crystal; space group; case; theory; remark; result; measured
Bi3Ga; Pm-3m; -; DFT (r2SCAN); -; "length of lattice vector a 4.885 Å; ρ_calc 9.921 g/cc; mean nearest-neighbour (NN) spacing 3.455 Å; average distance d_avg from Bi to the 12 nearest atoms 3.455 Å"; -
ordered HfTaTe0.25Se0.75; I4mm; -; r2SCAN+SOC; doubtful: it includes the strain energy of another functional's geometry; ΔE_mix vs. P4/nmm HfTaSe and P4/nmm HfTaTe 0.867 meV atom⁻¹; -
FeNi5Ga2; I4/mmm; (100) surface, 3.7 Å film; DFT (PBEsol); -; "mean nearest-neighbour (NN) spacing 2.367 Å; film thickness measured between the outermost atomic centers 2.479 Å; minimum interatomic distance 2.337 Å"; -
Pt3Co; R-3m; (11-20) face, 8.2 Å film; HSE12s; -; work function 4.75 eV; -
Y4N3; I4/mmm; -; MACE-MPA-0 (machine-learned potential); -; atomic volume 17.1 Å3/atom; -
Zn6S2Te3Se; P1; -; Stillinger-Weber (force field); -; "modulus of rigidity (Hill average) 33.90 GPa; Hill Young's modulus EH 89.90 GPa; highest zone-center phonon frequency of the computed cell 426.0 cm⁻¹; ΔE_mix vs. Cc Zn3SSe2 and Cc Zn3STe2 8.905 meV atom⁻¹; ν (Hill average) 0.326; longitudinal sound velocity vl (polycrystalline) 5.047 km s⁻¹"; -
CrCsP2S7; C2; As at the S position (As_{S}) (site 1 of 4), 1 in 28; PBEsol+U; doubtful: the run may have ended in a false, metastable or unconverged electronic or spin state; total magnetization of the cell 13 μ_B; -
CaCsHClF; Pmmm; -; MS0; doubtful: the cell and its end members may not have kept one structure; ΔE_mix vs. P4/mmm CsCaHF2 and P4/mmm CsCaHCl2 49.98 meV atom⁻¹; -
Al2CuHf; P4/mmm; vanadium at the Hf position, 1 in 8; PET-OMat-S (machine-learned potential); -; energy of substitution 0.68 eV; -
Cu3PS4 (copper thiophosphate); P-43m; -; DFT (r2SCAN); -; atomic volume 17.1 Å3/atom; Cu3PS4 (Pmn21): volume 17.52 Å³/atom (diffraction)
Y3Ge2; P4/mbm; -; PET-OMat-S (machine-learned potential); -; atomic volume 24.6 Å3/atom; -
NiCo2Ir; -; thin film exposing the (11-20) face, about 8 Å thick, with Rh for the outermost Co; DFT (r2SCAN); doubtful: this method may have relaxed the cell to another structure than the given one; work function 4.52 eV; -
Co4FeCr; P-1; -; DFT (r2SCAN); doubtful; E_form 0.10 eV per atom; -
In2Sc6N; Fm-3m; -; hybrid DFT (HSE06); -; theoretical band gap 0.00 eV; -
W3CrCN3; P3m1; neutral H interstitial, 32-atom cell; DFT (r2SCAN); -; largest atomic shift in the host crystal 0.054 Å; -
Nb4MnFe3; Im-3m; -; DFT-LDA; -; "density of states within about 0.4 eV of the Fermi energy 1.015 states/eV per atom; spin polarization P close to the Fermi level 39.35 %; largest on-site spin moment 1.053 μ_B"; -